| compound | space group | case | experiment | method | remark | result |
|---|---|---|---|---|---|---|
| Pd5AuIn4 | P4/mmm | neutral Au monovacancy (V(Au)), 40-site supercell, all Δμ = 0 relative to the elemental phases | - | N12 | doubtful: it includes the strain energy of another functional's geometry | E_form 1.32 eV |
| Sc4Ga2CN | P-3m1 | neutral N-on-Sc antisite (next to 3 C), 32-atom cell | - | SG4 | - | D(E) averaged from about 0.4 eV below to about 0.4 eV above E_F 0.568 states/eV per atom |
| Sr4Hf3ZrO12 | P-1 | As substituting for O (site 6 of 6), 1 in 24 | - | PBEsol | doubtful: two programs disagree under PBEsol | ΔE_sub 8.29 eV |
| Mg2Zn5CdSe8 | P1 | short dopant–dopant distance | - | MS0 | doubtful: it includes the strain energy of another functional's geometry | defect–defect interaction energy (negative if attractive) -0.125 eV |
| Ba3LaAg4 | P4/mmm | - | - | HSE06 | doubtful: it includes the strain energy of another functional's geometry | ΔH_f -0.22 eV per atom |
| Ta2Co3Au2 | R-3m | - | - | PBEsol | - | bulk modulus B 204 GPa |
| Ta2W2Mo | R-3m | (11-20) surface plane, slab thickness = 9.0 Å | - | r2SCAN | - | surface energy 3.04 J/m^2 |
| CsLiMnTe2 | I-4m2 | Cu at the Mn position (Cu(Mn)), substituted fraction x = 1/5 | - | PBEsol | not the ground state | net μ_spin per cell 19 μ_B; largest on-site spin moment 4.188 μ_B |
| Zr3Ta2C5 | - | (100) film, about 14 Å thick ({211} on the underlying cubic axes), with Al for the outermost Ta | - | PBEsol | - | nearest-neighbor distance averaged over all atoms 2.169 Å; height difference Δz between the highest and lowest atoms 12.80 Å; minimum distance d_min from a substitution site to any atom in the rest of the slab 1.973 Å |
| Rh4Ni3PtGe4 | P-43m | - | - | HSE06 | - | longitudinal sound velocity v_l (polycrystalline) 5.211 km s⁻¹; v_t (polycrystal) 2.484 km s⁻¹; Θ_D (elastic) 340.3 K |
| Hf2WTiO8 | C2 | S at the O position (S(O)) (next to 2 Hf and 1 W), substituted fraction x = 1/24 | - | r2SCAN | - | lattice parameter along the a axis 5.602 Å; b lattice parameter 10.21 Å; lattice parameter c 5.594 Å; ⟨d⟩ from the doped site to its 3 NNs 2.411 Å; per-atom volume change ΔV/V_0 1.935 % |
| HfGe5N8 | R-3m | P at the N position (P(N)) (next to 4 Ge), substituted fraction x = 1/16 | - | r2SCAN | - | lattice parameter along the a axis 5.998 Å; lattice parameter c 14.95 Å; ⟨d⟩ from the doped site to its 4 NNs 2.254 Å; per-atom volume change ΔV/V_0 4.945 % |
| HfZr5In6 | Immm | (0 0 1) surface plane, slab thickness = 19.8 Å | - | HISS | - | WF 3.98 eV |
| HfZr2Se3Te3 | P3m1 | S at the Te position (S(Te)) (site 3 of 3), substituted fraction x = 1/12 | - | r2SCAN+D3(BJ) | - | lattice parameter along the a axis 3.849 Å; lattice parameter c 19.53 Å; ⟨d⟩ from the doped site to its 3 NNs 2.539 Å; per-atom volume change ΔV/V_0 -0.596 % |
| Rh2Al5 | P63/mmc | - | - | vdW-DF2 | doubtful: it includes the strain energy of another functional's geometry | ΔH_f -0.70 eV per atom |
| Mg5RhCu | C2/m | - | - | PBEsol | - | average volume per atom 18.7 Å³/atom |
| Ti4Ni2P3 | Amm2 | (010) surface, 16.1 Å film | - | r2SCAN | - | surface energy 2.22 J/m^2 |
| CdGaSbTe | R3m | (11-20) surface, 4.4 Å film | - | r2SCAN | - | computed minimum direct band gap 2.036 eV |
| beta-MgMoO4 | - | Ru at the Mg position (Ru(Mg)) (site 1 of 2), substituted fraction x = 1/4 | undoped MgMoO4 (C2/m): band gap = 4.97 eV (single crystal, optical absorption edge) | vdW-DF3-opt2 | - | computed largest energy gap near the Fermi level 1.896 eV; computed energy gap between occupied and unoccupied states 1.011 eV |
| HfZr5C3O2 | Cm | - | - | MACE-MPA-0 (machine-learned potential) | - | average volume per atom 13.8 Å³/atom |
| GdAl2Si2 | P-3m1 | Y at the Gd position (Y(Gd)), substituted fraction x = 1/6 | - | PBEsol | - | ΔE_sub 0.05 eV |
| Ca2GeP2 | Cmc21 | (1 0 0) surface plane, slab thickness = 7.6 Å | - | WC | - | computed band gap E_g 0.73 eV |
| TiNbCo8Cu2 | Cm | Pd substituting for Cu (next to 12 Co, 3 Cu and 1 Nb), 1 in 6 | - | PBEsol | - | ΔE_sub -0.66 eV |
| YTeBr | Pmmn | - | - | rVV10 | - | lowest q = 0 optical phonon frequency ν_opt (minus sign if imaginary) 46.52 1/cm |
| CmAs | Fm-3m | (0 0 1) surface plane, slab thickness = 14.5 Å | - | HSE06 | - | net magnetic moment μ 3.50 μB per atom |
| full-Heusler NbNi2Sn | - | neutral Ni monovacancy (V(Ni)), 32-site supercell, all Δμ = 0 relative to the elemental phases | - | r2SCAN | - | E_form 0.43 eV |
| Nb3V2W3 | Cmmm | - | - | r2SCAN | - | D(E) averaged from about 0.4 eV below to about 0.4 eV above E_F 1.041 states/eV per atom; isotropic shear modulus μ (Hill approximation) 44.50 GPa; aggregate Young's modulus Y (VRH) 125.3 GPa; ΔH_mix relative to V5W3 (Cmmm) and Nb5W3 (Cmmm) 27.80 meV/atom; Poisson's ratio (Hill) 0.407; longitudinal sound velocity v_l (polycrystalline) 4.857 km s⁻¹ |
| Zr3TiSe8 | R-3m | - | - | rev-vdW-DF2 | - | lowest q = 0 optical phonon frequency ν_opt (minus sign if imaginary) -62.96 1/cm |
| cubic HgF2 | - | (1 1 0) surface plane, slab thickness = 3.9 Å | - | BEEF-vdW | - | valence band maximum below the vacuum level 7.90 eV |
| SnPbSi6C4Ge4 | Amm2 | - | - | PBEsol | - | D(E) averaged from about 0.4 eV below to about 0.4 eV above E_F 0.252 states/eV per atom; ΔH_mix relative to SnSi3C2Ge2 (Fmm2) and PbSi3C2Ge2 (Fmm2) 1.679 meV/atom |
| Zr2Ta3Fe | R-3m | - | - | HSE06 | - | computed band gap E_g 0.00 eV |
| Pt2CuZn | P4/mmm | Pd at the Cu position (Pd(Cu)), substituted fraction x = 1/8 | - | PBEsol | - | D(E) averaged from about 0.4 eV below to about 0.4 eV above E_F 0.605 states/eV per atom |